First-principles data

CsAu2P in Cmcm by MACE-MPA-0 (machine-learned potential) → V/N 33.2 Å³ per atom
TiV2WSi2 in Pm by PET-OMAD-S (machine-learned potential) → V/N 13.8 Å³ per atom
PtCu5 in P4/mmm by r2SCAN → V/N 12.1 Å³ per atom
PtNiZn3 in C2/c by MACE-MPA-0 (machine-learned potential) → V/N 13.6 Å³ per atom
RuPd3Ge4 in Pm by vdW-DF-cx → V/N 15.8 Å³ per atom
Ir4Rh3 in I4/mmm by MACE-MPA-0 (machine-learned potential) → V/N 14.3 Å³ per atom
AgNi2GaF8 in Cmmm by HSE06 → V/N 12.5 Å³ per atom
LaLuAl2O6 in P4/mmm by HSE06 → V/N 10.3 Å³ per atom
BaScAu in P4/nmm by r2SCAN → V/N 30.1 Å³ per atom
NaScTiSnO6 in R3 by r2SCAN → V/N 11.5 Å³ per atom
TiTaAlN in P-6m2 by MACE-MPA-0 (machine-learned potential) → V/N 13.5 Å³ per atom
La4PSeS2 in I-4m2 by r2SCAN → V/N 26.9 Å³ per atom
Mg3NiPd2Ga3 in P-62m by r2SCAN → V/N 15.7 Å³ per atom
U2MoWN8 in I4/mmm by OFR2 → V/N 10.9 Å³ per atom
Sr4PSbCl2 in P2/m by PBEsol → V/N 31.3 Å³ per atom
InGaAl4As6 in Cm by PET-OMAD-S (machine-learned potential) → V/N 23.7 Å³ per atom
Zr3VIn2C2 in P3m1 by r2SCAN → V/N 17.1 Å³ per atom
Cd8O5SeTe2 in Pmm2 by PBEsol → V/N 20.7 Å³ per atom
RhNi3Si2 in Pmc21 by r²SCAN+rVV10 → V/N 11.4 Å³ per atom
MgRuNiAl in F-43m by PBEsol → V/N 13.1 Å³ per atom
SrPd2In in P63/mmc by PET-OMat-S (machine-learned potential) → V/N 24.2 Å³ per atom
Y3RhAl3Sn2 in P-62m by PBEsol → V/N 21.2 Å³ per atom
MnFe2Co in Pmm2 by r2SCAN → V/N 12.2 Å³ per atom
NbTiS2Se2 in C2/m by LDA → V/N 18.6 Å³ per atom
TaNbAsP in Cm by PBEsol → V/N 16.3 Å³ per atom
Ta2IrRu5Si4 in I4/mmm by OFR2 → V/N 13.5 Å³ per atom
Ir4CoRu4 in Imm2 by PBEsol → V/N 13.3 Å³ per atom
ZnPbF6 in R-3 by r2SCAN → V/N 13.8 Å³ per atom; vs observed: volume = 13.86 Å³/atom (diffraction)
Na2Li2CaBi2 in R-3m by r2SCAN → V/N 26.5 Å³ per atom
Rh2NiInB in P4/mmm by HSE06 → V/N 13.0 Å³ per atom
ZnInSiN3 in Cc by PET-MAD-S 1.6 (machine-learned potential) → V/N 11.8 Å³ per atom
Ag2Al in Cm by r2SCAN → V/N 16.6 Å³ per atom